Mg-Ti-Rh-Zn compound MgTiRh4Zn2 (I-4m2) | DFT (PBEsol) | volume: 13.7 A^3/atom
Na2ScCoO4 (P2/m) | optB88-vdW (remark: doubtful: it includes the strain energy of another functional's geometry) | formation energy: -2.44 eV atom⁻¹
CaGaAsO (P63mc), +0.75% shear strain between [0001] and [1-100] | HSE06 hybrid DFT | average nearest-neighbor distance: 2.127 Å | shortest bond length from Ga to its first coordination sphere: 1.867 Å | longest Ga–neighbour distance in the first coordination sphere: 1.867 Å
L12 TiPt3 (Pm-3m) | HSE06 hybrid DFT | average Fermi velocity: 3.543 10⁵ m/s
Dy-Ti-In-Ga compound DyTi2InGa3 (Fmm2), shear strain of +1.8% between the [001] and [010] directions | DFT (PBEsol) (remark: doubtful: the cells may be in different spin or electronic states, so their differences needn't come from the stated change) | magnetic moment per atom: 0.66 Bohr magnetons per atom
Zr-Hg-Ga compound Zr2HgGa (P4/mmm), lattice fixed to that of Zr2HgAl | rSCAN | mean density of states in a window of roughly ±0.2 eV centred on EF: 0.691 states/eV per atom | average Fermi velocity: 4.340 10⁵ m/s
Ge6Si5C3 (Cm) | HSE06 hybrid DFT (remark: doubtful) | computed band gap: 0.25 eV
In4Ga3P6Sb (R3m) | SevenNet-l3i5 (machine-learned potential) | volume: 25.2 A^3/atom
Ta-Ir-Mg compound Ta4IrMg3 (Pmmm) | DFT (PBEsol) (remark: doubtful: it relaxed to a cell whose proportions differ from the given one's by over 8%) | mean density of states in a window of roughly ±0.2 eV centred on EF: 0.751 states/eV per atom | GH: 53.97 GPa | Young's modulus (Voigt–Reuss–Hill average): 143.8 GPa | Voigt-Reuss-Hill Poisson ratio ν_VRH: 0.332 | aggregate compressional wave velocity VP: 4.239 km s⁻¹ | S-wave velocity of the polycrystalline material: 2.126 km s⁻¹
Cu3As2O8 (P-1) | PET-OMat-S (machine-learned potential) (remark: not the ground state) | volume: 12.9 A^3/atom [lab value: Cu3As2O8 (P21/c): volume = 11.89 Å³/atom (diffraction)]
rhombohedral bismuth ferrite (R3c), +2% (11-20) biaxial strain | WC | computed band gap: 1.03 eV
Mo-Rh-Pt compound Mo2RhPt (Cmmm), shear strain of +6.75% between the [100] and [010] directions | SevenNet-l3i5 (machine-learned potential) | strain energy: 28.01 meV atom⁻¹ | stress in shear: 8.724 GPa
Sc-Ni-Pd compound Sc2NiPd (P4/mmm) | r2SCAN meta-GGA (remark: doubtful: the k-mesh, or the interpolation on it, may be too coarse) | lattice parameter a: 3.253 Å | unit cell dimension c: 25.40 Å
La2CCl2 (P-3m1) | DFT-LDA | average electron effective mass: 0.52 m₀
CrPSe4 (C2/m) | HSE06 hybrid DFT | largest on-site spin moment: 2.996 μ_B
BaRhO6I (P312), under an applied pressure of 5 GPa | r2SCAN meta-GGA (remark: doubtful: two programs disagree under PBEsol) | average electron effective mass: 1.21 m₀
Ag-Zn-Ga compound Ag6ZnGa (P4/mmm) | PET-MAD-S 1.6 (machine-learned potential) | GH: 23.50 GPa | Young's modulus (Voigt–Reuss–Hill average): 64.21 GPa | C11: 97.01 GPa | C12: 70.83 GPa | C13: 72.05 GPa | C33: 94.48 GPa
GaBN2 (P-4m2), ε = +2% along [110], all other strain components zero | r2SCAN meta-GGA | computed band gap: 3.53 eV
C12H16HgN2S8 (C2/m) | HSE06+D3(BJ) | average electron effective mass: 1.43 m₀
zinc hafnium oxide (ZnHfO3) (R3c) | DFT (PBEsol) | θD from elastic constants: 451.6 K
Hf-Mn-Co compound Hf2MnCo3 (R-3m) | DFT (PBEsol) | C13: 135.1 GPa | C33: 358.7 GPa | C44: 74.29 GPa | largest on-site spin moment: 1.861 μ_B | mL (most magnetic element): -0.002 μ_B | Voigt-Reuss-Hill Poisson ratio ν_VRH: 0.296
vanadium gallium carbide (V2GaC) (R-3m) | HSE06 hybrid DFT | volume: 11.7 A^3/atom
In-Ag-Cu compound In5AgCu (I4mm) | HSE06 hybrid DFT | computed band gap: 0.00 eV
Zn3SnCd6S2Te8 (P1) | r2SCAN meta-GGA | average electron effective mass: 0.18 m₀
Ta-Mn-Ir-Ni compound TaMnIrNi (Pmmm) | vdW-DF-C09 | magnetic moment per atom: 0.42 Bohr magnetons per atom
Ni-Cu compound NiCu6 (C2/m), ε = +1.5% along [010], all other strain components zero | MEAM (force field) | strain energy: 1.907 meV atom⁻¹ | tension-positive uniaxial stress: 3.392 GPa
Ge2Bi2S5, isolated sheet, lattice fixed to that of Ge2Bi2Se5 | r2SCAN meta-GGA | average electron effective mass: 0.16 m₀
Ir-Ag-Cu compound Ir3AgCu2 (P3m1) | r2SCAN meta-GGA | volume: 14.0 A^3/atom
barium bismuth oxide (Ba5Bi2O2) (P4/mmm) | SCAN | formation energy: -1.89 eV atom⁻¹
In4AlN3As2 (Cm) | HSE06 hybrid DFT | computed band gap: 0.00 eV
Ge4SnSe2Te3 (R3m) | PET-OMAD-S (machine-learned potential) | lowest zone-center optical phonon frequency (negative if imaginary): 18.86 1/cm
K5H4Cl (R-3m) | vdW-DF3-opt2 (remark: doubtful) | orientationally averaged effective hole mass (harmonic average): 2.409 m₀